DFT results

At the r²SCAN level, ScRh3 [P63/mmc] shows a heat of formation of -0.63 eV per atom. In the lab, ScRh3 (Pm-3m) shows a formation enthalpy of -207 kJ/mol (give or take 0.015, by direct synthesis calorimetry). According to GGA-PBEsol, Cs₂ZrBr₅I [I4mm] has a heat of formation of -1.77 eV per atom. At the r²SCAN level, In₂GaNSb₂ [P3m1] ((11-20) plane strained biaxially by +3%, remaining dimensions unchanged) (remark: doubtful: the average over energy may be far from the value at the Fermi level itself, and can even change the other way) shows a density of states within about 0.2 eV of the Fermi energy of 0.194 states/eV per atom. At the M08-SO level, Cd₅S₄Te [R3m] shows a calculated minimum vertical band gap of 2.160 eV. When CdS0.8Te0.2 (alloy, wurtzite, P63mc) is measured, the optical gap is 2.0 eV (film, direct allowed transition, optical transmission). At the LDA level, FeRuRhGe [F-43m] shows a density of states within about 0.2 eV of the Fermi energy of 0.901 states/eV per atom, an average Fermi velocity of 2.073 10⁵ m/s, a spin polarization around the Fermi energy of -58.09 % and a largest on-site spin moment of 2.851 μ_B. According to GGA-PBEsol, W₂MoRu [Fm-3m] has a V/N of 15.1 Å3/atom. According to r²SCAN, Ag₂SbTe [P-6m2] has a V/N of 24.5 Å3/atom. According to GGA-PBEsol, CdIn₂GeO₆ [R-3] has a V/N of 12.1 Å3/atom. According to PET-OMat-S (machine-learned potential), Nb₃Co₂Cu [P-3m1] has a polycrystalline shear modulus in the Voigt-Reuss-Hill approximation of 33.51 GPa, a polycrystalline Young's modulus (Hill) of 94.52 GPa, an elastic tensor component C11 of 264.0 GPa, an elastic tensor component C12 of 142.9 GPa, an elastic tensor component C13 of 125.9 GPa and an elastic tensor component C33 of 267.0 GPa. At the HSE level, InAl₄As₄Sb [Imm2] shows a calculated minimum vertical band gap of 1.615 eV. At the r²SCAN level, HgCdSSe [P6₃mc] shows a V/N of 27.4 Å3/atom. According to r²SCAN, Ti6Nb2VZn3 [Cmmm] (-1.2% biaxial strain in the (001) plane) has a maximum first-shell V–neighbour separation r_max of 3.156 Å and an out-of-plane strain ε⊥ for the (001) orientation of 1.648 %. At the GGA-PBEsol level, Mg₂Hg₅S₇ [R3m] shows a lowest zone-center optical phonon frequency (negative if imaginary) of 15.91 1/cm. At the PBEsol+SOC level, Mo₃Ru₂Ni [P-6m2] shows a calculated band-gap energy of 0.00 eV. At the SCAN level, HfMnRuRh [F-43m] shows a magnetization M of 1.10 μB/atom. According to MACE-MPA-0 (machine-learned potential), Mn₃AuN [P-4m2] (remark: doubtful) has a Debye temperature from elastic wave velocities of 382.5 K.